First-principles data

compound; space group; expt.; method; computed direct gap Eg^dir [eV]; density [g/cc]; signed distance to the hull of all other phases (positive above) [meV per atom]
O5 V2; #99; "O5 V2 (Pmmn): smallest direct gap 2.3 eV (powder, diffuse reflectance); O5 V2 (shcherbinaite, Pmmn): density 3.36 g/cm³ (synthetic)"; HSE06; 2.48; 3.07; 16